Calculated properties

compound & space group & system & theory & computed band gap [eV] & experimental value \\
\hline
W2CaSrS6 & #123 & - & PBE & 0.00 & - \\
Si2GeO6 & C2 & +2.25% biaxial strain in the (001) plane & HSE06@PBE & 6.40 & - \\
ZrTiO4 & P-4m2 & at 2.5 GPa & r²SCAN0 & 5.00 & ZrTiO4 (alloy, Pbcn) at ambient pressure: band gap = 3.65 eV (diffuse reflectance at room temperature) \\
HfMoS3Te & P3m1 & - & PBEsol & 0.00 & - \\
YSc2In2N5 & R3m & - & PBE & 1.23 & - \\
TaNbP2 & Pmm2 & +1% uniaxial strain along [100], other dimensions held & r2SCAN & 0.00 & - \\
cinnabar-type cadmium telluride & - & - & r2SCAN & 0.60 & CdTe (F-43m): band gap = 1.44 eV (298 K) \\
ZnBeSe2 & #156 & - & PBE & 2.12 & - \\
Ta2O5 (tantalum(V) oxide) & #25 & uniaxial strain ∥ [001]: +1% & HSE06@PBE & 3.88 & unstrained Ta2O5 (phase not stated): band gap = 4.0 eV \\
SnTiPb2O6 & #123 & - & HSE06 & 3.00 & - \\
Hf3ZrS8 & C2/m & - & r2SCAN & 0.58 & - \\
cubic strontium titanium oxide & #221 & +0.8% (110) biaxial strain & PBEsol & 1.75 & unstrained SrTiO3 (cubic perovskite, Pm-3m): band gap = 3.2 eV \\
cubic CaTiO3 & Pm-3m & at 8 GPa & r2SCAN & 2.41 & CaTiO3 (Pnma) at ambient pressure: band gap = 3.4 eV (single crystal) \\
NaAlO2 (sodium metaaluminate) & #227 & - & HSE06 & 2.86 & - \\
Al2B4N5Sb & Amm2 & - & PBEsol+D3 & 0.53 & - \\
Pb2AsVO6 & P4/mmm & - & HSE06 & 0.00 & - \\
SnGe7 & Amm2 & - & rev-vdW-DF2 & 0.00 & SnGe7 (alloy, Fd-3m): band gap = 0.49 eV (film, 4 K, photoluminescence peak) \\
TiZr2Hf3N6 & #8 & uniaxial strain ∥ [100]: +1% & RPBE & 0.00 & - \\
GaInN2 & #59 & - & PBEsol & 0.41 & In0.5Ga0.5N (alloy, wurtzite, P63mc): band gap = 1.75 eV (film, 295 K, optical absorption) \\
MoWTe4 & - & sheet, +1.5% biaxial strain in its plane & r2SCAN & 1.17 & - \\
LaAlO3 (lanthanum aluminum oxide) & #63 & - & PBEsol & 4.40 & LaAlO3 (R-3c): band gap = 5.6 eV (single crystal, optical measurement) \\
ScGaS3 & P3m1 & at 1 GPa & r²SCAN+rVV10 & 1.71 & - \\
6H-silicon carbide & #186 & +2% (0001) biaxial strain & HSE06@PBE & 2.85 & unstrained SiC (6H, P63mc): band gap = 3.0 eV (UV-Vis-NIR transmission) \\
Fe2Pt3Ni3 & Cmmm & +3% uniaxial strain along [010] & PBE & 0.00 & - \\
Ge5S3Te2 & I4/mmm & - & r2SCAN & 0.00 & - \\
RbF (rubidium fluoride) & #225 & uniaxial strain ∥ [110]: -1% & HSE06 & 8.07 & unstrained RbF (Fm-3m): band gap = 10.3 eV \\
AlIn2As3 & #156 & - & HSE06@PBE & 0.90 & - \\
HfSiC2 & #156 & uniaxial strain ∥ [0001]: -2% & HSE06@PBE & 2.18 & - \\
TiZr2C & #194 & +1.6% (0001) biaxial strain & LDA & 0.00 & - \\
InBNP & #156 & - & PBE0 & 1.41 & - \\
PtZrSe4 & #10 & under uniaxial strain of +3% in the [100] direction, other dimensions fixed & PBE0 & 1.04 & - \\
MnP-type chromium monophosphide & - & +0.75% (001) biaxial strain & LDA (VWN) & 0.00 & - \\